Computed values

| Formula | Symmetry | System | Functional | Remark | Result | experimental value |
|---|---|---|---|---|---|---|
| GeBiSbSe₄ | #119 | - | DFT-PBEsol | - | volumetric mass density 6.571 g/cm^3; mean nearest-neighbour (NN) spacing 2.807 Å; a 5.707 Å; lattice parameter c 11.16 Å; mean distance between the Se site and its first-shell neighbors 2.846 Å | - |
| Ba₂HgGeO₅ | #25 | - | DFT-PBE | - | volume per atom 17.7 Å³/atom | - |
| MnP-type nickel monosilicide | #62 | - | DFT-PBEsol | - | volume per atom 11.9 Å³/atom | volume 12.15 Å³/atom (diffraction) |
| Ti₃MoSi₂C₆ | #5 | - | DFT (LDA) | - | calculated band gap Eg 0.00 eV | - |
| L12 Pd₃Au | #221 | - | DFT-PBEsol | - | volumetric mass density 14.18 g/cm^3; mean nearest-neighbour (NN) spacing 2.775 Å; a 3.925 Å; ⟨dNN⟩ (Pd site, 12-fold coordination) 2.775 Å | - |
| Nb₃AsP₂ | #8 | Cm site ordering, fraction of unlike pairs = 42% | DFT (r2SCAN) | - | a 12.04 Å; lattice parameter b 3.389 Å; lattice parameter c 10.09 Å; volumetric mass density 6.984 g/cm^3; mean nearest-neighbour (NN) spacing 2.547 Å; lattice angle β of the conventional cell 106.2 deg | - |
| GeBi₂Se₂Te₂ | - | 2D sheet, uniaxial strain εyy = +1%, y in-plane and ⊥ shortest lattice vector | optB88-vdW | doubtful | workfunction 4.69 eV | - |
| Cr₂HfAlN₄ | #10 | - | WC | - | calculated band gap Eg 0.00 eV | - |
| ordered Sn₀.₂₅Si₀.₂₅Ge₀.₅ | #122 | uniaxially strained by +1% along [001] | B3PW91 | - | calculated direct band gap 1.059 eV | - |
| GaSbSe2Te | R3m | - | PET-OMAD-S+D3(BJ) (machine-learned potential) | - | heat of formation -0.26 eV/atom | - |
| W2Ti2Si3Ge | Pmm2 | - | DFT-PBEsol | - | a 3.040 Å; lattice parameter b 8.040 Å; lattice parameter c 4.782 Å; volumetric mass density 8.811 g/cm^3; mean nearest-neighbour (NN) spacing 2.602 Å; minimum first-shell distance around Ti 2.603 Å | - |
| Ba2TiNbO6 | P4/mmm | - | DFT (LDA) | - | volume per atom 12.8 Å³/atom | - |